Simulation summary

Cd3S2Te (space group P-3m1) by optB88-vdW -> volume 23.5 Å^3/atom
ordered AgCd0.5Zn1.5GaS4 (space group P1) by GGA-PBEsol -> volume 20.7 Å^3/atom
Cs2NaTiCl6 (space group Fm-3m), at 6 GPa by SOGGA11 -> volume 28.8 Å^3/atom
CaF2-type PtAl2, -1% uniaxial strain along [111] by LAK -> volume 17.2 Å^3/atom; vs measured: unstrained PtAl2 (Fm-3m): volume = 17.20 Å³/atom (diffraction)
ScInSeTe2 (space group R3m) by r²SCAN+D3(BJ) -> volume 28.7 Å^3/atom
Au2SnBi (space group Pmmn) by r²SCAN -> volume 24.4 Å^3/atom
Sc3SnP2 (space group P63/mmc) by optB88-vdW -> volume 20.8 Å^3/atom
LuIrAl (space group P-62m), -1.2% biaxial strain in the (0001) plane by HSE12s+SOC -> volume 18.2 Å^3/atom